DFT results

* Ca3SiO in Pnma: HSE calculated band gap 0.61 eV; vs observed: band gap 0.87 eV (powder, diffuse reflectance)
* Rb3Cd7TlIn3Sb13 in Cm, no. 8: r²SCAN+rVV10 calculated band gap 0.63 eV